{"compound": "Sr2BiNbO6", "space_group": "C2/m", "method": "HSE", "formation energy from the elements [eV per atom]": -2.49}
{"compound": "K4AuBr2Cl", "space_group": "P2/m", "method": "GGA-PBEsol", "static k value": 5.8}
{"compound": "wurtzite CdTe", "space_group": "P63mc", "method": "Stillinger-Weber (force field)", "V/N [A^3/atom]": 34.4, "expt.": "CdTe (F-43m): volume = 34.01 Å³/atom (diffraction)"}
{"compound": "Ba2MgInAu4Zn4", "space_group": "C2/m", "method": "r²SCAN", "minimum optical phonon frequency ω_min at the Γ point (imaginary modes negative) [cm⁻¹]": 44.99}
{"compound": "Pb2ZnSnSe4", "space_group": "P2/m", "method": "GGA-PBEsol", "formation energy from the elements [eV per atom]": -0.43}
{"compound": "Sc2InAl3N6", "space_group": "P-3m1", "method": "PET-OMAD-S+D3(BJ) (machine-learned potential)", "shear modulus (VRH average) [GPa]": 155.5, "isotropic Young's modulus in the Voigt–Reuss–Hill (VRH) scheme [GPa]": 380.8, "elastic tensor component C11 [GPa]": 453.2, "elastic tensor component C12 [GPa]": 135.7, "elastic tensor component C13 [GPa]": 96.46, "elastic tensor component C33 [GPa]": 508.2}
{"compound": "Ti2WPd", "space_group": "P4/mmm", "method": "LDA", "V/N [A^3/atom]": 15.0}
{"compound": "Ba2Ca2O2SeTe", "space_group": "P3m1", "method": "GGA-PBEsol", "hole effective mass mh* harmonically averaged over directions [mₑ]": 0.812, "shear modulus (VRH average) [GPa]": 17.01, "isotropic Young's modulus in the Voigt–Reuss–Hill (VRH) scheme [GPa]": 45.20, "elastic tensor component C11 [GPa]": 62.49, "elastic tensor component C12 [GPa]": 34.03}